Within MACE-MPA-0 (machine-learned potential), InGaAl2O6 (R3) (-2.4% biaxial strain in the (0001) plane) is found to have a V/N of 9.7 Å³/atom.

Within PET-MAD-S 1.6 (machine-learned potential), rhombohedral rubidium germanium triiodide (R3m) is found to have a V/N of 44.1 Å³/atom. Experimentally, RbGeI3 (Pm-3m) has a volume of 43.07 Å³/atom (diffraction).

Within DFT (PBE), Cu₂GaO₄Sc (P3̄m1) is found to have an elastic stiffness coefficient c33 of 395.5 GPa, an elastic stiffness coefficient c44 of 24.07 GPa, a Voigt-Reuss-Hill Poisson ratio ν_VRH of 0.342, a longitudinal wave velocity of the polycrystalline aggregate of 6.274 km s⁻¹, a polycrystalline shear wave velocity of 3.071 km s⁻¹ and a Debye temperature from elastic constants of 444.9 K.

Within MACE-MPA-0 (machine-learned potential), CrMoN₂ (P3m1) is found to have a ΔHf of -0.43 eV/atom.

ordered MnAs₀.₂₅P₀.₇₅ (P6̄m2) was studied in vdW-DF-cx, where its D(EF) equals 0.709 states/eV per atom, its spin polarisation near the Fermi level equals -26.90 % and its highest spin magnetic moment among all atomic sites equals 2.281 Bohr magnetons.

Within PET-MAD-S 1.6 (machine-learned potential), AgNaO (F4̄3m) ((001) in-plane biaxial strain of -1%) is found to have an energy relative to the unstrained structure of 1.484 meV per atom and a mean in-plane stress (negative in compression) of -1.629 GPa.

Within SevenNet-l3i5 (machine-learned potential), GeSi4 (C2/m) (+3% uniaxial strain along [010], other dimensions held) is found to have an energy relative to the unstrained structure of 8.642 meV per atom and a tension-positive uniaxial stress of 4.276 GPa.

Within PBE0@PBE, Mg2ZnO3 (P-3m1) (+1% biaxial strain in the (0001) plane) is found to have a calculated energy band gap of 4.73 eV.

Within HSE06 hybrid DFT, AsGa₃P₂ (P3m1) is found to have a calculated smallest direct gap of 2.004 eV.

lithium formate monohydrate (LiCH₃O₃) was studied in r²SCAN+rVV10, where its electron effective mass m* equals 2.89 mₑ.

Co2Si-type dinickel germanide ((001) in-plane biaxial strain of -2.25%) was studied in WC, where its calculated energy band gap equals 0.00 eV.

MgTiO3 (P4mm) was studied in GW (G0W0@PBE), where its calculated energy band gap equals 4.47 eV. Experimentally, MgTiO3 (geikielite, R-3) has a band gap of 3.7 eV.

Within GW (G0W0@PBE), ordered AlTe₀.₂₅Se₀.₂₅S₀.₅ (P3m1) is found to have a calculated smallest direct gap of 2.208 eV.

HgPb₂Sn (Cm) (pressurized to 6 GPa) was studied in r2SCAN meta-GGA, where its D(EF) equals 0.448 states/eV per atom and its mean Fermi velocity ⟨vF⟩ equals 11.24 10⁵ m/s.

B₃CoNi₂ (C2/m) (pressurized to 1.5 GPa) was studied in DFT-LDA, where its V/N equals 7.5 Å³/atom.

Ba₂O₆PbSn (P4/mmm) (in the Sr₂PbSnO₆ lattice) was studied in revPBE+D3(BJ), where its calculated energy band gap equals 0.00 eV.